Calculated properties

| Formula | Symmetry | Case | expt. | Theory | Remark | Result |
|---|---|---|---|---|---|---|
| Mo1 S3 Se1 W1 | - | 2D slab, +2% in-plane uniaxial strain perpendicular to the shortest lattice vector, other dimensions fixed | - | HISS | - | m_e* 0.30 m_0 |
| O3 Sc2 | R-3, rhombohedral | - | - | PBEsol | - | relative energy vs. the C2/m polymorph 10.42 meV/atom |
| Pd5 Se1 Y1 | P4/mmm, tetragonal | +3% [001] uniaxial strain | - | PET-OMAD-S (machine-learned potential) | - | volume per atom 17.0 A^3/atom |
| NbIr | P4/mmm | +2% uniaxial strain along [001] | unstrained NbIr (P4/mmm): volume 15.67 Å³/atom (diffraction) | PET-OMAD-S (machine-learned potential) | - | volume per atom 15.6 A^3/atom |
| YAB (YAl3B4O12) | R32, rhombohedral | under 4 GPa pressure | YAl3B4O12 (R32) at ambient pressure: refractive index 1.6869 (at 1064 nm, along c) | HSE06+BSE | - | lowest direct exciton binding energy 1.385 eV; lowest dipole-allowed exciton energy 6.457 eV; real part of the complex refractive index at 589 nm with excitonic effects 1.820 |
| antiperovskite Lu3AlC | - | - | - | PBEsol | - | wavenumber of the lowest-lying optical phonon at the Brillouin zone centre (negative if imaginary) 79.22 cm-1 |
| Ag2 Cr1 Pt9 | P4/mmm, tetragonal | ferromagnetic configuration | - | PBEsol | - | ΔE_f -0.06 eV/atom |
| Ca1 H1 P1 Zn1 | R-3m, rhombohedral | - | - | PBEsol | - | static k value 14.7 |
| Sn3Ge2Si | P3m1 | - | - | MS-PBEl | doubtful: it includes the strain energy of another functional's geometry | ΔE_f 0.14 eV/atom |
| WMo | Fd-3m | - | - | HSE06 | - | volume per atom 15.6 A^3/atom |
| Ge1 O4 Si1 | Pmmm, orthorhombic | - | - | PBE0 | - | calculated minimum direct band gap 5.741 eV |
| BiSbO2Se | Cmmm | -0.75% biaxial strain in the (001) plane | - | optB86b-vdW | - | calculated bandgap 0.00 eV |
| As1 Br1 Te1 | P3m1, trigonal | - | - | SCAN+rVV10 | - | volume per atom 28.6 A^3/atom |
| CaCd2P2 | P-3m1 | +1% biaxial strain in the (0001) plane | unstrained CaCd2P2 (P-3m1): band gap 1.58 eV (powder, photoluminescence) | PBE0@PBE | - | calculated minimum direct band gap 2.225 eV |
| Br2 Li1 O4 Sb3 | Amm2, orthorhombic | - | - | HSE06 | - | m_e* 0.54 m_0 |
| Nb5Ir4Pd | P4/mmm | +2% uniaxial strain along [001] | - | MACE-MPA-0 (machine-learned potential) | - | strain-induced change in total energy 6.014 meV/atom; uniaxial tensile stress (negative in compression) 5.864 GPa |